Calculations on MgZnF4 in Cmmm with HSE06@PBE yield a calculated Eg (direct) of 7.787 eV. Calculations on AgBiO2 in R-3m with DFT-r2SCAN yield a calculated Eg (direct) of 1.350 eV. Calculations on Sr3CdPtO6 in R-3c with HSE06@PBE yield a calculated Eg (direct) of 3.657 eV. With DFT-HSE06, we obtain for half-Heusler HfNiSn in F-43m a calculated Eg (direct) of 1.462 eV. With rev-vdW-DF2, we obtain for W4S3Se5 in P3m1 (biaxial ε∥ = +1%, (0001) plane) a calculated Eg (direct) of 0.890 eV. With DFT-HSE06, we obtain for HfTiS4 in P-3m1 (biaxial ε∥ = +2%, (0001) plane) a calculated Eg (direct) of 1.144 eV. With DFT (LDA), we obtain for CaF2 in Fm-3m (biaxial ε∥ = +0.5%, (111) plane) a calculated Eg (direct) of 7.615 eV. When unstrained CaF2 (Fm-3m) is measured, the smallest direct gap is 12.1 eV (far-UV reflectance). With DFT (LDA), we obtain for 3C-SiC in F-43m (+1% biaxial strain in the (111) plane) a calculated Eg (direct) of 4.441 eV. When unstrained SiC (cubic, F-43m) is measured, the smallest direct gap is 6.0 eV (300 K).